Simulation summary

* 15R-ZnS, Bi atom occupying a Zn lattice site (site 4 of 5), 1-in-15 replacement: HSE06 (remark: doubtful: a missing or small moment may come from starting with too little spin, or none) calculated largest spacing between adjacent energy levels near the Fermi level 1.483 eV, calculated E_gap (HOMO-LUMO) 0.000 eV [measured: undoped ZnS (phase not stated): band gap = 3.54 eV (300 K, direct)]
* cubic CaSiO3 perovskite, B atom occupying a Si lattice site, 1-in-8 replacement: optPBE-vdW calculated largest spacing between adjacent energy levels near the Fermi level 3.389 eV, calculated E_gap (HOMO-LUMO) 0.000 eV
* tetragonal Cu2ZnGeTe4 [I-42m], Ta atom occupying a Ge lattice site, 1-in-4 replacement: HSE06 (remark: doubtful: a missing or small moment may come from starting with too little spin, or none) calculated largest spacing between adjacent energy levels near the Fermi level 0.427 eV, calculated E_gap (HOMO-LUMO) 0.000 eV, net spin magnetisation per cell 0.000 Bohr magnetons, largest on-site spin moment 0.000 Bohr magnetons
* cubic CaF2 [Fm-3m], Ti atom occupying a Ca lattice site, 1-in-16 replacement: PBEsol calculated largest spacing between adjacent energy levels near the Fermi level 6.023 eV, calculated E_gap (HOMO-LUMO) 1.159 eV [measured: undoped CaF2 (Fm-3m): band gap = 12.6 eV]
* CdBr2, 2D form: SG4 calculated largest spacing between adjacent energy levels near the Fermi level 3.386 eV, calculated E_gap (HOMO-LUMO) 3.386 eV
* monoclinic Sn3O4 [P2_1/c], Li atom occupying a Sn lattice site (3-fold site), 16.7% Li substitution: HSE06+D3(BJ) calculated largest spacing between adjacent energy levels near the Fermi level 2.003 eV, calculated E_gap (HOMO-LUMO) 0.000 eV [measured: Sn3O4 (P21/c): band gap = 2.46 eV (powder, nanostructure, UV-vis diffuse reflectance)]
* Ta2O5 [Cmmm], Sn substituting for Ta, 12.5% Sn: HSE06 calculated largest spacing between adjacent energy levels near the Fermi level 3.749 eV, calculated E_gap (HOMO-LUMO) 0.000 eV [measured: undoped Ta2O5 (phase not stated): band gap = 3.9 eV]
* monoclinic Sr2Nb2O7 [C2/m], neutral Nb vacancy, calculated in a cell of 33 atoms: HSE06 calculated largest spacing between adjacent energy levels near the Fermi level 2.715 eV, calculated E_gap (HOMO-LUMO) 2.715 eV, net spin magnetisation per cell 3 Bohr magnetons, largest on-site spin moment 0.843 Bohr magnetons [measured: undoped Sr2Nb2O7 (phase not stated): band gap = 3.9 eV (indirect, with tail to 3.4 eV, photoelectrolysis quantum efficiency)]
* monoclinic TiSnPt2S8 [P2/m]: PBE0 calculated largest spacing between adjacent energy levels near the Fermi level 0.660 eV, calculated E_gap (HOMO-LUMO) 0.660 eV
* orthorhombic BeSiN2, B atom occupying a Be lattice site, 1-in-8 replacement: HSE06 calculated largest spacing between adjacent energy levels near the Fermi level 6.119 eV, calculated E_gap (HOMO-LUMO) 0.000 eV
* scheelite-type ScVO4 [I4_1/a]: PBEsol+U calculated largest spacing between adjacent energy levels near the Fermi level 2.761 eV, calculated E_gap (HOMO-LUMO) 2.761 eV [measured: ScVO4 (I41/amd): optical gap = 3.49 eV (77 K, lowest band of the luminescence excitation spectrum)]
* monoclinic HgZn5S3Se3 [Pm], neutral S-on-Se antisite (site 3 of 3), calculated in a cell of 24 atoms: HSEsol calculated largest spacing between adjacent energy levels near the Fermi level 1.994 eV, calculated E_gap (HOMO-LUMO) 1.994 eV
* monoclinic GaAl7P3As5 [Pm], neutral As vacancy (site 4 of 5), calculated in a cell of 32 atoms: HSE06 calculated largest spacing between adjacent energy levels near the Fermi level 0.965 eV, calculated E_gap (HOMO-LUMO) 0.387 eV, largest on-site spin moment 0.099 Bohr magnetons
* rhombohedral CdZn5S3Se3 [R3], neutral S vacancy (site 2 of 3), calculated in a cell of 24 atoms: HSE06 calculated largest spacing between adjacent energy levels near the Fermi level 2.332 eV, calculated E_gap (HOMO-LUMO) 2.332 eV
* orthorhombic MgCd3S2Se2 [Fmm2], As atom occupying a S lattice site, 1-in-8 replacement: r²SCAN calculated largest spacing between adjacent energy levels near the Fermi level 0.927 eV, calculated E_gap (HOMO-LUMO) 0.226 eV
* InGaAs2 [Pmc21], neutral As-on-Ga antisite, 32-atom cell: PBE0-1/3 calculated largest spacing between adjacent energy levels near the Fermi level 1.291 eV, calculated E_gap (HOMO-LUMO) 1.291 eV [measured: Ga0.5In0.5As (alloy): band gap = 0.8 eV (polycrystal, 100 K, direct, n = 5e16 to 2.5e18 cm-3, photoconductivity)]
* rhombohedral KBi2SbO6 [R3], neutral K vacancy, calculated in a cell of 40 atoms: HSE06 calculated largest spacing between adjacent energy levels near the Fermi level 2.483 eV, calculated E_gap (HOMO-LUMO) 0.900 eV, net spin magnetisation per cell 1 Bohr magnetons, largest on-site spin moment 0.146 Bohr magnetons
* monoclinic LiInP2O7 [P2_1], Mg atom occupying a Li lattice site, 1-in-6 replacement: HSE06 calculated largest spacing between adjacent energy levels near the Fermi level 3.909 eV, calculated E_gap (HOMO-LUMO) 1.348 eV, net spin magnetisation per cell 1 Bohr magnetons, largest on-site spin moment 0.302 Bohr magnetons
* BiS2 [C2/m], Pb substituting for Bi (site 1 of 2), 1 in 12: LDA calculated largest spacing between adjacent energy levels near the Fermi level 0.813 eV, calculated E_gap (HOMO-LUMO) 0.000 eV [measured: BiS2 (monoclinic high-pressure phase, C2/m): band gap = 1.1 eV (powder, UV-Vis-NIR spectroscopy)]
* monoclinic FrNbOBr4 [C2], N atom occupying an O lattice site, 1-in-5 replacement: DSH (remark: doubtful) calculated largest spacing between adjacent energy levels near the Fermi level 2.683 eV
* cubic RbBaRhF6 [F-43m]: rev-vdW-DF2 calculated largest spacing between adjacent energy levels near the Fermi level 2.216 eV, calculated E_gap (HOMO-LUMO) 2.216 eV
* Ba3W2O9 [R-3c], Zn substituting for W, 1 in 4: HSE06 calculated largest spacing between adjacent energy levels near the Fermi level 2.186 eV, calculated E_gap (HOMO-LUMO) 0.753 eV, net spin magnetisation per cell 4 Bohr magnetons, largest on-site spin moment 0.700 Bohr magnetons
* trigonal ordered InP0.625As0.375 [P3m1]: GAM calculated largest spacing between adjacent energy levels near the Fermi level 0.516 eV, calculated E_gap (HOMO-LUMO) 0.516 eV
* corundum-type In2S3, Co atom occupying an In lattice site, 1-in-12 replacement: evGW0@r²SCAN calculated largest spacing between adjacent energy levels near the Fermi level 1.521 eV, calculated E_gap (HOMO-LUMO) 1.521 eV [measured: undoped In2S3 (β, I41/amd): band gap = 2.0 eV]
* Ag6SiSO8 [I41/amd]: M06-SX (remark: doubtful) calculated largest spacing between adjacent energy levels near the Fermi level 1.257 eV
* rhombohedral SrHfO3 [R-3], neutral Hf self-interstitial, calculated in a cell of 30 atoms: GW (G₀W₀@HSE06) calculated largest spacing between adjacent energy levels near the Fermi level 3.319 eV, calculated E_gap (HOMO-LUMO) 0.698 eV [measured: undoped SrHfO3 (cubic perovskite, Pm-3m): band gap = 6.1 eV]
* cubic LiTiIrSi [F-43m], neutral Li vacancy, calculated in a cell of 64 atoms: r²SCAN calculated largest spacing between adjacent energy levels near the Fermi level 1.197 eV, calculated E_gap (HOMO-LUMO) 0.000 eV
* monoclinic In2GaBP4 [Pm], neutral P vacancy (site 1 of 4), calculated in a cell of 32 atoms: HSE06 calculated largest spacing between adjacent energy levels near the Fermi level 0.547 eV, calculated E_gap (HOMO-LUMO) 0.000 eV
* trigonal SrBPO5 [P3_121]: HSE06 calculated largest spacing between adjacent energy levels near the Fermi level 7.428 eV, calculated E_gap (HOMO-LUMO) 7.428 eV
* In2Al4AsSb5 [P1]: HSE06 calculated largest spacing between adjacent energy levels near the Fermi level 0.982 eV, calculated E_gap (HOMO-LUMO) 0.982 eV
* triclinic Mo4S2Se3Te3 [P1], neutral Te-on-S antisite (site 2 of 2), calculated in a cell of 24 atoms: LDA calculated largest spacing between adjacent energy levels near the Fermi level 0.672 eV, calculated E_gap (HOMO-LUMO) 0.672 eV
* orthorhombic YAlO3, Ta atom occupying an Y lattice site, 1-in-8 replacement: DSH calculated largest spacing between adjacent energy levels near the Fermi level 4.248 eV, calculated E_gap (HOMO-LUMO) 3.819 eV, net spin magnetisation per cell 2 Bohr magnetons, largest on-site spin moment 1.513 Bohr magnetons